Calculated properties

Compound & Symmetry & System & Method & Remark & Result & observed \\
\hline
RuFe4B2P & I4/mcm & - & GGA-PBE & - & enthalpy of formation -0.27 eV/atom & - \\
orthorhombic YNi$_2$Ge & Pnma, No. 62 & - & GGA-PBE & - & total magnetic moment per atom 0.00 μB/atom & - \\
orthorhombic WMoSiN & Pmm2, No. 25 & - & LDA & - & N(E) within ~0.2 eV of E$_F$ 0.412 states/eV per atom; average v$_F$ 3.808 10⁵ m/s & - \\
CdMn2SiO6 & P-3m1 & - & LDA & not the ground state & highest spin moment of any atom 3.807 μ_B & - \\
6R-calcium disilicide & R$\bar{3}$m, No. 166 & - & GGA-PBEsol & - & volume per atom 21.4 Å3/atom & CaSi2 (P-3m1): volume 22.25 Å³/atom (diffraction) \\
MoWS2Se2 & P-6m2 & -0.75% biaxial strain in the (0001) plane & PBE0@PBE & - & calculated bandgap energy 1.93 eV & MoWS2Se2 (alloy, P63/mmc): optical gap 1.74 eV (nanostructure, UV-Vis absorbance) \\
rhombohedral K$_4$AlTaCl$_{12}$ & R$\bar{3}$m, No. 166 & - & HSE06@PBE & - & calculated minimum direct band gap 2.888 eV & - \\
orthorhombic PbGe$_7$ & Pmm2, No. 25 & - & GGA-PBE & - & incompressibility 49 GPa & - \\
orthorhombic MnFe$_2$CoPt$_8$ & Pmm2, No. 25 & - & WC & - & N(E) within ~0.4 eV of E$_F$ 0.826 states/eV per atom; near-E$_F$ spin polarization -19.06 %; highest spin moment of any atom 3.699 μ_B & - \\
trigonal In$_2$Ga$_2$SSe$_3$ & P3m1, No. 156 & - & PBE+D3(BJ) & - & volume per atom 26.1 Å3/atom & - \\
Ba2PbNb3O9 & P4/mmm & - & GGA-PBEsol & - & N(E) within ~0.4 eV of E$_F$ 0.272 states/eV per atom & - \\
ZrTiGe2 & Pmn21 & - & GGA-PBE & - & N(E) within ~0.2 eV of E$_F$ 0.298 states/eV per atom & - \\